DFT results

Formula	Space group	System	Method	Result	observed
GeSi3C6	R3m	at 2 GPa	GFN1-xTB (tight binding)	density of states within about 0.2 eV of the Fermi level 0.163 states/eV per atom	-
MgLiSn	F-43m	-	DFT-PBE	lowest optical phonon at the zone centre (negative if imaginary) 146.3 cm⁻¹	-
LaFeO₂S	P4/mmm, No. 123	-	DFT-PBE	density of states within about 0.2 eV of the Fermi level 0.574 states/eV per atom; spin polarisation near the Fermi level -58.17 %; largest spin moment on one atom 2.779 μB	-
MoWS₄	Cm, No. 8	-	optB86b-vdW	theoretical smallest direct gap 1.586 eV	Mo0.5W0.5S2 (alloy, 2H, P63/mmc): smallest direct gap 1.94 eV (80 K, reflectance spectroscopy)
Ti₃MoSi₃Ge	Pm, No. 6	-	DFT (r2SCAN)	energy of formation -0.39 eV per atom	-
CuBiTe₂	R-3m, No. 166	-	DFT-PBEsol	density of states within about 0.2 eV of the Fermi level 0.355 states/eV per atom; mean Fermi velocity 6.992 10⁵ m/s	-
VCoSi2	P4/mmm	-	DFT-PBE	density of states within about 0.2 eV of the Fermi level 0.881 states/eV per atom; mean Fermi velocity 1.917 10⁵ m/s	-
Fe₂Pt₃Pd₃	P4mm, No. 99	on the lattice of Fe2Pt3Ni3	DFT-PBE	density of states within about 0.2 eV of the Fermi level 0.949 states/eV per atom; spin polarisation near the Fermi level -43.60 %; largest spin moment on one atom 3.059 μB	-